Simulation summary

crystal & symmetry & system & theory & volume [Å³/atom] & experiment \\
\hline
orthorhombic Mg$_3$ZnCd & Imm2 & pressurized to 1.5 GPa & rMS-RPBEl & 20.7 & - \\
Ta3Mo3Ge2Si & P-62m & - & r²SCAN+SOC & 15.6 & - \\
monoclinic Hf$_2$ZrS$_4$Se$_2$ & Cm & - & HSE06+D3 & 23.8 & - \\
orthorhombic La$_3$SnO$_2$ & Fmmm & - & DFT (PBEsol) & 22.9 & - \\
tetragonal Cs$_2$CuAuBr$_6$ & I4/mmm & - & r2SCAN meta-GGA & 33.0 & - \\
monoclinic MgCd$_2$HgSeTe$_3$ & Cm & - & r2SCAN meta-GGA & 33.3 & - \\
tetragonal CaPtN & P4/mmm & - & r2SCAN meta-GGA & 16.5 & - \\
orthorhombic K$_3$Na$_6$As$_2$P & Immm & biaxially strained by -1.5% in the (010) plane & DFT (PBEsol) & 23.7 & - \\
Ti6Ga2P & P-62m & - & PET-OMat-S (machine-learned potential) & 16.1 & - \\
tetragonal ZrS & P4/nmm & biaxially strained by +1% in the (001) plane & r2SCAN meta-GGA & 18.2 & unstrained ZrS (P4/nmm): volume 19.88 Å³/atom (diffraction) \\
cubic PdGa & Pm$\bar{3}$m & - & PET-OMat-S (machine-learned potential) & 15.1 & PdGa (P213): volume 14.68 Å³/atom (295 K, diffraction) \\
orthorhombic TiW$_2$C$_2$ & Immm & - & SevenNet-0 (machine-learned potential) & 11.9 & - \\